Simulation summary

formula & symmetry & functional & E$_{CT}$ (VB → 4f) [eV] & rare-earth valence (Hubbard-I) \\
\hline
rhombohedral YbOCl & R-3m, no. 166 & the Hubbard-I limit (on PBEsol, with multiplets scaled to measurement) & 3.9 & 3 \\
rhombohedral EuOCl & R-3m, no. 166 & the Hubbard-I limit (on PBEsol, with multiplets scaled to measurement) & 3.2 & 3 \\